Computed values

compound  symmetry  system  functional  remark  result  observed
W$_{3}$Ge  Pm$\bar{3}$n  -  PET-MAD-S 1.6 (machine-learned potential)  -  volume 15.2 Å³ per atom  -
HfTiCr4  F-43m  1 + 1 superlattice  RPA@r²SCAN  -  formation energy -0.11 eV per atom  -
ordered Ba$_{0.5}$Ca$_{0.5}$CuAs$_{0.5}$Sb$_{0.5}$  Pmma  m/n superlattice, m = 1, n = 1  r2SCAN meta-GGA  -  density 5.598 g/cm³; mean distance to the nearest neighbour 2.728 Å; lattice constant a 8.860 Å; lattice constant b 4.398 Å; lattice constant c 7.630 Å; mean distance from Ca to its 12 nearest neighbours 3.312 Å  -
ordered HfCuSn$_{0.5}$Si$_{0.5}$P  P$\bar{4}$m2  -  MS1  doubtful: it includes the strain energy of another functional's geometry  formation energy -0.47 eV per atom  -
ordered Ba$_{0.5}$Sr$_{0.5}$Cu$_{3}$Si  P$\bar{4}$m2  m/n superlattice, m = 1, n = 1  vdW-DF-cx  -  density of states within about 0.4 eV of the Fermi level 0.427 states/eV per atom  -
MnVRh$_{2}$  P4/mmm  m/n superlattice, m = 4, n = 4  DFT (PBEsol)  -  spin polarisation near the Fermi level 8.58 %  -
TiSnSe$_{2}$S$_{2}$  P2/m  m/n superlattice, m = 2, n = 2  r²SCAN+D3(BJ)  -  mean distance from Se to its 3 nearest neighbours 2.623 Å; mean distance from S to its 3 nearest neighbours 2.518 Å  -
ScNiGa  Imma  -  MS-PBEl  -  density of states within about 0.4 eV of the Fermi level 0.648 states/eV per atom  -
ordered Ag$_{2}$PbSe$_{1.5}$S$_{1.5}$  Cm  m/n superlattice, m = 2, n = 2  DFT (PBEsol)  -  mean distance from S to its 4 nearest neighbours 2.526 Å; mean distance from Se to its 4 nearest neighbours 2.626 Å  -
TiCu$_{5}$  Cmmm  -  MACE-MPA-0 (machine-learned potential)  -  volume 12.9 Å³ per atom  -
Fe$_{6}$ScAlN  P4/mmm  m/n superlattice, m = 2, n = 2  PBEsol+DMFT  -  largest lasting moment of a d shell in the paramagnet 1.859 μB; largest instantaneous moment of a d shell 2.355 μB; mass enhancement of the quasiparticles 3.248  -
A15 V$_{3}$Ga  -  -  DFT (PBEsol)  -  density 7.023 g/cm³; mean distance to the nearest neighbour 2.430 Å; lattice constant a 4.721 Å; mean distance from Ga to its 12 nearest neighbours 2.639 Å  density 6.6 g/cm³ (A15 (Cr3Si type)), a = 4.815 Å (Cr3Si type (A15))
Fe$_{2}$CoPt  I4/mmm  -  PET-OMat-S (machine-learned potential)  -  volume 12.7 Å³ per atom  -
cubic Laves phase TaCr$_{2}$  -  -  MS-PBEl  -  density of states within about 0.4 eV of the Fermi level 0.964 states/eV per atom  -
MgZnPN3  Cm  1 + 1 superlattice  N12  -  electron effective mass 0.37 electron masses  -
CoPdNi$_{2}$  R$\bar{3}$m  -  PBEsol+DMFT  -  largest lasting moment of a d shell in the paramagnet 1.252 μB; largest instantaneous moment of a d shell 1.770 μB; mass enhancement of the quasiparticles 2.749  -
Ga4P2AsSb  I-4  -  SevenNet-0 (machine-learned potential)  -  bulk modulus 62 GPa  -
Hf$_{2}$As  I4/mmm  -  r2SCAN meta-GGA  -  formation energy -0.79 eV per atom  -
Zn$_{2}$Sn$_{2}$Ge$_{2}$P$_{2}$BiAs  P1  m/n superlattice, m = 1, n = 1  BLYP  -  density of states within about 0.4 eV of the Fermi level 0.166 states/eV per atom  -
wurtzite GaSb  -  -  HSEsol  -  theoretical band gap 0.64 eV  GaSb (P63mc): band gap 0.84 eV (nanostructure, monochromated valence EELS onset)
ordered Zr$_{0.5}$Ti$_{0.5}$PtNiCd  P$\bar{4}$m2  m/n superlattice, m = 2, n = 2  MACE-MPA-0 (machine-learned potential)  -  formation energy -0.47 eV per atom  -
ordered Zr$_{0.5}$Ti$_{0.5}$Ge$_{2}$  Amm2  -  DFT (PBEsol)  -  volume 16.7 Å³ per atom  -
RbTlK2Cd2O4  P4mm  2 + 2 superlattice  DFT (PBEsol)  -  volume 21.9 Å³ per atom  -
BaSrIn2Sn2H2  Pm  1 + 1 superlattice  r2SCAN meta-GGA  -  hole mass (harmonic mean over directions) 0.091 m_e  -